Calculated properties

## Al2Ta5W in #115
EAM (force field) results
elastic tensor component C44: 41.54 GPa
Poisson's ratio (Hill): 0.343
speed of sound (longitudinal, polycrystalline): 4.399 km s⁻¹
vt (polycrystal): 2.150 km s⁻¹
Debye temperature ΘD from the average sound velocity: 273.1 K

## CsCl-type AlFe, [001]–[110] shear strain: +3%
DFT-r2SCAN results
electronic DOS in a window of about ±0.2 eV centered on the Fermi energy: 0.947 states/eV per atom
average Fermi velocity: 2.917 10⁵ m/s
spin polarisation in the vicinity of the Fermi level: -81.80 %
highest spin moment of any atom: 0.916 μ_B
strain energy per atom: 2.628 meV per atom
shear stress: 2.350 GPa
experiment: unstrained AlFe (Pm-3m): ordered moment 0 μB (for Fe)

## CrAsSe in Pca21, spins up-up-down-down
M06-SX results
highest spin moment of any atom: 3.329 μ_B

## ScGa2AlN4 in Pm
DFT (LDA) results
computed band-gap energy: 2.78 eV

## AlGaMgO4 in R3m
DFT-PBEsol results
remark: doubtful
hole effective mass (harmonic mean over directions): 1.041 m₀

## InSn4AuSb4 in #3, under uniaxial strain of -0.5% in the [001] direction
rev-vdW-DF2 results
remark: doubtful
electronic DOS in a window of about ±0.2 eV centered on the Fermi energy: 0.486 states/eV per atom

## In3Hf5 in #65
rVV10 results
remark: doubtful: it includes the strain energy of another functional's geometry
formation energy from the elements: -0.06 eV per atom

## TaGa2SbO8 in #65, pressurized to 6 GPa
DFT-PBEsol results
cell volume per atom: 10.6 Å^3/atom

## AuCsBr2 in #129
PET-OMAD-S (machine-learned potential) results
elastic tensor component C11: 23.24 GPa
elastic tensor component C12: 24.56 GPa
elastic tensor component C13: 10.17 GPa
elastic tensor component C33: 33.01 GPa
elastic tensor component C44: 3.31 GPa

## 2H-CuScO2 in #194, [1-100]–[11-20] shear strain: +2.4%
DFT-PBEsol results
strain energy per atom: 1.651 meV per atom
shear stress: 1.756 GPa

## Cr3V2Ti3 in #71
MACE-MPA-0 (machine-learned potential) results
wavenumber of the lowest-lying optical phonon at the Brillouin zone centre (negative if imaginary): 98.98 cm⁻¹

## Ca2CoZnO2S2 in P3m1
DFT-r2SCAN results
formation energy from the elements: -2.00 eV per atom